| Formula | Symmetry | System | Functional | Remark | Result | expt. |
|---|---|---|---|---|---|---|
| epsilon-FeSi | - | - | DFT (PBE) | without LO-TO splitting | top optical phonon 466 cm-1 | highest zone-centre phonon 454 cm⁻¹ (cubic B20, single crystal, 4 K, far-infrared reflectivity) |
| ordered Sn0.5Ge0.5N | Ima2, No. 46 | -2.25% biaxial strain in the (001) plane | r2SCAN meta-GGA | - | volume 13.5 Å³/atom | - |
| BaO3Ti | Pm, No. 6 | +0.5% biaxial strain in the (001) plane | DFT (PBE) | - | energy relative to the unstrained cell 1.368 meV/atom; mean in-plane stress, positive in tension -0.014 GPa | - |
| ordered Hf1.5Zr0.5N | Amm2, No. 38 | - | DFT (PBE) | - | lattice constant a 3.271 Å; lattice constant b 7.565 Å; lattice constant c 7.620 Å; density 11.53 g/cm³; mean distance to the nearest neighbour 2.242 Å; shortest distance from Hf to its first shell of neighbours 2.236 Å | - |
| ordered In0.5Ga0.25Al0.25N | Pm, No. 6 | - | DFT (PBEsol) | - | volume 13.1 Å³/atom | - |
| SSeTi | - | nanosheet | MS2 | - | density of states within about 0.2 eV of the Fermi level 0.138 states/eV per atom | - |
| cubic ZrO2 | Fm-3m | - | DFT (PBE) | - | energy of formation -3.38 eV/atom | ZrO2 (phase not stated): formation enthalpy -1100.6 kJ/mol (298 K) |
| AlLi2O4Rh | P-3m1, No. 164 | - | DFT (PBEsol) | doubtful | hole mass (harmonic mean over directions) 5.567 m_e | - |